Computed values

MACE-MPA-0 (machine-learned potential) gives orthorhombic Pd-Sn compound PdSn2 (space group Pnnm) (remark: without LO-TO splitting) a highest zone-center phonon of 181 cm⁻¹.
DFT-PBEsol gives In2Si2O7 (space group C2/m) (-2.4% uniaxial strain along [010]) (remark: without LO-TO splitting) a highest zone-center phonon of 1115 cm⁻¹. Measurements on unstrained In2Si2O7 (C2/m) find a highest zone-centre phonon of 1175 cm⁻¹ (infrared spectroscopy).
optB88-vdW predicts that trigonal ZrSnS3Se (space group P3m1) (remark: without LO-TO splitting) has a highest zone-center phonon of 321 cm⁻¹.
HSE06+D3(BJ) predicts that rhombohedral dibismuth tritelluride (ε_[11-20] = +3%, uniaxial) (remark: without LO-TO splitting) has a highest zone-center phonon of 150 cm⁻¹. In experiments on unstrained Bi2Te3 (rhombohedral, R-3m), the highest zone-centre phonon is 133 cm⁻¹ (300 K, Raman).
DFT-PBEsol predicts that trigonal Ti-Nb-Ni-Zn compound TiNbNi2Zn2 (space group P-3m1) (ε_[1-100] = +2%, uniaxial) (remark: without LO-TO splitting) has a highest zone-center phonon of 319 cm⁻¹.
DFT-r2SCAN gives monoclinic Au-Ag compound Au3Ag2 (space group C2/m) (remark: without LO-TO splitting) a highest zone-center phonon of 149 cm⁻¹.
DFT-HSE06 gives CaCu3B (space group P4mm) (remark: without LO-TO splitting) a highest zone-center phonon of 507 cm⁻¹.
PET-OMat-S (machine-learned potential) predicts that monoclinic bismuth telluride BiTe2 (space group C2/m) (remark: without LO-TO splitting) has a highest zone-center phonon of 137 cm⁻¹.
DFT-HSE06 gives tetragonal cesium magnesium antimonide CsMg4Sb3 (space group P4/mmm) (under 2 GPa pressure) (remark: without LO-TO splitting) a highest zone-center phonon of 289 cm⁻¹.
DFT-HSE06 gives tetragonal Ca-Mg-Zn-Al compound CaMgZn2Al (space group I-4m2) ((001) biaxial strain, ε = +1.5%) (remark: without LO-TO splitting) a highest zone-center phonon of 258 cm⁻¹.
PET-MAD-S 1.6 (machine-learned potential) predicts that ZrTiMo2Si4 (space group Pm) (remark: doubtful: it relaxed to a cell whose proportions differ from the given one's by over 8%; without LO-TO splitting) has a highest zone-center phonon of 452 cm⁻¹.
MACE-MPA-0 (machine-learned potential) predicts that rhombohedral Mg3ZnSTe3 (space group R3m) (remark: without LO-TO splitting) has a highest zone-center phonon of 326 cm⁻¹.
DFT-r2SCAN gives rhombohedral BaB2GeO6 (space group R-3) (remark: without LO-TO splitting) a highest zone-center phonon of 1240 cm⁻¹.
DFT-PBEsol predicts that hexagonal Sc-Mn-Pb compound ScMnPb (space group P63/mmc) (remark: without LO-TO splitting) has a highest zone-center phonon of 225 cm⁻¹.
DFT-r2SCAN gives chalcopyrite zinc silicon diarsenide (under 1.5 GPa pressure) (remark: without LO-TO splitting) a highest zone-center phonon of 405 cm⁻¹.
DFT-r2SCAN gives Ag3AuTeSe (space group R3) (+1.6% biaxial strain in the (0001) plane) (remark: without LO-TO splitting) a highest zone-center phonon of 202 cm⁻¹.
PET-OMat-S (machine-learned potential) gives tetragonal GePb2C2Sn (space group I-4m2) (remark: without LO-TO splitting) a highest zone-center phonon of 538 cm⁻¹.
DFT-PBEsol predicts that rhombohedral GaAlB3N5 (space group R3m) ((0001) biaxial strain, ε = +1.5%) (remark: without LO-TO splitting) has a highest zone-center phonon of 1209 cm⁻¹.
DFT-r2SCAN gives Ca2CuO3 (space group Immm) (remark: without LO-TO splitting) a highest zone-center phonon of 659 cm⁻¹. As measured, Ca2CuO3 (Immm) has a highest zone-centre phonon of 670 cm⁻¹ (powder, FTIR transmission).
PET-OMat-S (machine-learned potential) predicts that tetragonal calcium copper zinc boride CaCu2Zn2B (space group P4/mmm) (remark: without LO-TO splitting) has a highest zone-center phonon of 545 cm⁻¹.
DFT-r2SCAN predicts that double perovskite LiLa2NbO6 ((001) biaxial strain, ε = -1%) (remark: without LO-TO splitting) has a highest zone-center phonon of 723 cm⁻¹.
PET-OMat-S (machine-learned potential) predicts that PdNi2Ge4 (space group R-3m) (remark: without LO-TO splitting) has a highest zone-center phonon of 251 cm⁻¹.
r²SCAN+rVV10 predicts that hexagonal TiMoSe2Te2 (space group P-6m2) (remark: without LO-TO splitting) has a highest zone-center phonon of 330 cm⁻¹.
PET-OMAD-S (machine-learned potential) gives cubic Mg-Y-Ag compound MgYAg2 (space group Fm-3m) (remark: without LO-TO splitting) a highest zone-center phonon of 210 cm⁻¹.
PET-OMAD-S (machine-learned potential) predicts that orthorhombic Y2ScRh3Ni3In3 (space group Imm2) ((010) biaxial strain, ε_∥ = +1%, ε_⊥ = 0) (remark: without LO-TO splitting) has a highest zone-center phonon of 228 cm⁻¹.
r²SCAN+D3(BJ) gives trigonal RaMgPH (space group P3m1) (remark: without LO-TO splitting) a highest zone-center phonon of 1040 cm⁻¹.
DFT-PBEsol gives tetragonal Rh-Zn-In compound Rh2ZnIn (space group P4/mmm) ((110) biaxial strain, ε = +1%) (remark: without LO-TO splitting) a highest zone-center phonon of 212 cm⁻¹.
r²SCAN+D3(BJ) predicts that monoclinic AsSbSeTe2 (space group C2/m) (remark: without LO-TO splitting) has a highest zone-center phonon of 204 cm⁻¹.
DFT-PBEsol gives ZrCu2Ga (space group Fm-3m) (remark: without LO-TO splitting) a highest zone-center phonon of 214 cm⁻¹.
DFT-PBEsol gives orthorhombic BaTeBr (space group Immm) (remark: without LO-TO splitting) a highest zone-center phonon of 173 cm⁻¹.
DFT-PBEsol predicts that rhombohedral aluminum rhodium fluoride AlRhF6 (space group R-3) ([1-100] axis strained by +3%, remaining dimensions unchanged) (remark: without LO-TO splitting) has a highest zone-center phonon of 644 cm⁻¹.
DFT-r2SCAN gives Rb2MgSiO4 (space group I-42m) (remark: without LO-TO splitting) a highest zone-center phonon of 872 cm⁻¹.